Computed values

the Mn-Fe-Ni compound MnFeNi2 (space group P4/mmm) was studied in SCAN, where its theoretical band gap equals 0.0 eV.
Within optB88-vdW, bcc In is found to have a theoretical band gap of 0.0 eV. As measured, In (I4/mmm) has a band gap of 0 eV (a metal, no gap).
AlB3N4 (space group Pmm2) was studied in vdW-DF-C09, where its theoretical band gap equals 2.4 eV.
Within HSE06@PBE, defect chalcopyrite CdGa2Te4 (space group I-4) is found to have a theoretical band gap of 1.8 eV.
Within DFT-PBEsol, ScTaO4 (scandium tantalum oxide) (space group Pnc2) is found to have a theoretical band gap of 3.6 eV.
Cs2TlFeF6 (cesium thallium iron fluoride) (space group Fm-3m) was studied in WC, where its theoretical band gap equals 0.4 eV.
HfGeSi (space group Fdd2) (same cell size and shape as TiGeSi) was studied in r²SCAN+SOC, where its theoretical band gap equals 0.0 eV.
Within HSE06@PBE, ordered Ba0.5Sr0.5ZrO3 (space group Amm2) (applied [010]–[001] shear of +3%) is found to have a theoretical band gap of 5.2 eV.
PbSnP2 (lead tin phosphide) (space group R3m) ((0001)-plane biaxial strain: +1.5%) was studied in PBE+D3, where its theoretical band gap equals 0.4 eV.
Sc3AlN (space group Pm-3m) was studied in DFT (r2SCAN), where its theoretical band gap equals 0.0 eV.
Within DFT (r2SCAN), the Au-Ag-Sn compound AuAgSn3 (space group C2) (under uniaxial strain of +4.5% in the [100] direction) is found to have a theoretical band gap of 0.0 eV.
zinc-blende InSb (space group F-43m) ((001)-plane biaxial strain: +3%) was studied in DFT (LDA), where its theoretical band gap equals 0.0 eV. Experimentally, unstrained InSb (F-43m) has a band gap of 0.17 eV (298 K, direct).
InAuAlAs3 (indium gold aluminum arsenide) (space group Cm) was studied in PBE+D3(BJ), where its theoretical band gap equals 0.0 eV.
Within revPBE, SnGeSi (space group P3m1) is found to have a theoretical band gap of 0.0 eV.
Within DFT (r2SCAN), TiNbSi4 (titanium niobium silicide) (space group Pmma) ((001)-plane biaxial strain: -4.5%) is found to have a theoretical band gap of 0.0 eV.
Within GW (G₀W₀@LDA), RbI (space group Fm-3m) (on the lattice of RbBr) is found to have a theoretical band gap of 6.2 eV. In experiments on unstrained RbI (rocksalt, Fm-3m), the band gap is 6.1 eV.
Ga3P2As (space group P3m1) was studied in HSE06@PBE, where its theoretical band gap equals 2.0 eV.
YAl4BN6 (space group P3m1) (under 3 GPa pressure) was studied in HSE06@PBE, where its theoretical band gap equals 3.9 eV.
K4AlTaCl12 (potassium aluminum tantalum chloride) (space group R-3m) was studied in AM05, where its theoretical band gap equals 1.1 eV.
Within HSEsol, MoW2S9 (space group Cmmm) is found to have a theoretical band gap of 0.0 eV.
ScN (scandium nitride) (space group F-43m) (same cell size and shape as InN) was studied in hybrid DFT (HSE06), where its theoretical band gap equals 3.6 eV. As measured, unstrained ScN (Fm-3m) has a band gap of 0.9 eV.
NiO (space group R-3m) (+3% biaxial strain in the (11-20) plane, other dimensions held) was studied in DFT-PBEsol, where its theoretical band gap equals 0.7 eV. Experimentally, unstrained NiO (R-3m) has a band gap of 4.0 eV (powder, O K-edge x-ray emission and absorption).
Sn2Sb2Se5 (space group Cm) was studied in DFT (LDA), where its theoretical band gap equals 0.0 eV.
ordered Sn0.25Si0.25Ge0.5 (space group P-4m2) (under uniaxial strain of -1% in the [100] direction) was studied in PBE+D3(BJ), where its theoretical band gap equals 0.0 eV.